KGaI4 (P21/c): theory against experiment

Volume. Experiment gives 43.47 Å³/atom (diffraction). Calculations give 43.67 Å³/atom with HSEsol and 41.79 Å³/atom with r2SCAN+rVV10.